Computed values

According to PBE, Nb2CO in P-6m2 (+3% shear strain between [11-20] and [1-100]) has a theoretical E_gap of 0.0 eV. According to PBEsol, ordered InP0.2As0.8 in I-4, #82 (+2% biaxial strain in the (001) plane, other dimensions held) has a theoretical E_gap of 0.0 eV. At the HSE06@PBE level, ordered Ge2.5Si0.5N4 in R-3m, #166 (+3% biaxial strain in the (0001) plane) shows a theoretical E_gap of 2.5 eV. When Ni3TeO6 (R3) is measured, the optical gap is 2.6 eV (roughly, the onset of strong interband transitions, at 4.2 and 300 K, from optical transmittance, on a single crystal). According to SCAN, nickel orthotellurate (Ni3TeO6) in R3, #146 (-3% biaxial strain in the (0001) plane, other dimensions held) has a theoretical E_gap of 1.8 eV. As measured, unstrained ZnTe (F-43m) has a band gap of 2.26 eV (298 K). At the GW (G0W0@PBE) level, zinc telluride (ZnTe) (+0.5% biaxial strain in the (001) plane) shows a theoretical E_gap of 1.9 eV. According to HSE06@PBE, ordered ZnS0.5Se0.5 in P-4m2, #115 has a theoretical E_gap of 2.7 eV. At the SCAN level, ScZnInO4 in R3m shows a theoretical E_gap of 2.1 eV. In experiments on GaTe0.5Se0.5 (alloy, monoclinic, C2/m), the band gap is 1.8 eV (nanostructure, photoluminescence). According to HSE06@PBE, ordered GaTe0.5Se0.5 in R3m, #160 has a theoretical E_gap of 1.0 eV. At the LDA level, Ni8PI in P-4, #81 (on the lattice of Pd8PI) shows a theoretical E_gap of 0.0 eV. According to mBJ, YScAl2O6 in P-3m1, #164 (on the lattice of YLuAl2O6) has a theoretical E_gap of 5.2 eV. According to PBEsol0, TaVO5 in P1, #1 (on the lattice of TaNbO5) has a theoretical E_gap of 3.6 eV. According to revPBE, ZnSnN2 in P-4m2 has a theoretical E_gap of 0.0 eV. Measurements on ZrO2 (phase not stated) find a band gap of 5.8 eV. At the TPSS level, polar orthorhombic zirconia shows a theoretical E_gap of 4.0 eV. As measured, unstrained Se (P3121) has a band gap of 1.8 eV (0 K). At the HSE06@PBE level, selenium (Se) in P3121, #152 (+0.5% uniaxial strain along [0001]) shows a theoretical E_gap of 1.0 eV. According to GW (G0W0@PBE), LiBeSb in P63mc, #186 has a theoretical E_gap of 1.2 eV. At the optB88-vdW level, Ba2SrTi3O9 in P4mm, #99 shows a theoretical E_gap of 1.8 eV.